First-principles data

According to SevenNet-l3i5 (machine-learned potential), PtPd3SiGe3 (space group Pm) has a shear modulus (VRH average) of 27.20 GPa and a VRH-averaged elastic modulus E of 76.09 GPa.
At the DFT-PBEsol level, ReMoO6 (space group P4/nmm) shows a calculated energy gap of 0.00 eV.
At the DFT-PBE level, CaBe2CS (space group P3m1) (biaxial ε∥ = +3.6%, (0001) plane) shows an a-axis length of 3.555 Å, a c of 6.260 Å, a ρ_calc of 2.475 g cm⁻³, an avg. NN distance rNN of 2.059 Å, a minimum first-shell coordination distance d_min of Ca of 2.517 Å and a longest Ca–X distance (X = first-shell neighbor) of 2.964 Å.
At the SevenNet-l3i5 (machine-learned potential) level, ScIn2GaO6 (space group R3) (biaxial ε∥ = +1.5%, (10-10) plane) shows an E(ε) − E(0) of 4.078 meV per atom and a mean in-plane normal stress in the tension-positive convention of 3.557 GPa.
At the PBE+U level, CsBe3NiF9 (space group P-6c2) shows a net spin moment of 0.14 μB/atom.
At the LAK level, Mg7Al (space group P-6m2) (remark: doubtful: it includes the strain energy of another functional's geometry) shows a formation enthalpy of 0.03 eV atom⁻¹.
According to DFT-PBEsol, RuCuAl4 (space group P4/nmm) (biaxial ε∥ = -1%, (001) plane) has an electronic density of states near the Fermi level (within about 0.4 eV) of 0.423 states/eV per atom.
According to DFT-r2SCAN, NaBaNbBiO6 (space group F-43m) (at 16 GPa) has an a-axis length of 8.121 Å, a ρ_calc of 6.923 g cm⁻³, an avg. NN distance rNN of 2.141 Å, a minimum first-shell coordination distance d_min of Ba of 2.873 Å, a longest Ba–X distance (X = first-shell neighbor) of 2.873 Å and a (V − V0)/V0 of -8.677 %.
At the DFT-PBE level, SiSn (space group R-3m) shows a calculated energy gap of 0.36 eV.
According to DFT-PBEsol, a sheet of InGaSSe (+1% biaxial strain in its plane) has a CBM effective mass of 0.20 m_0.
According to HSE06@PBE, Ga3AlAs4 (space group I-42m) (+1% biaxial strain in the (100) plane) has a calculated energy gap of 1.42 eV. In the lab, Ga0.75Al0.25As (alloy, F-43m) shows a band gap of 1.81 eV (film, 300 K, direct, reflectivity).
According to DFT-PBE, alpha-MoSi2 (space group I4/mmm) (-2.4% uniaxial strain along [001]) has an average volume per atom of 13.4 Å³/atom. In the lab, unstrained MoSi2 (I4/mmm) shows a volume of 13.42 Å³/atom (diffraction).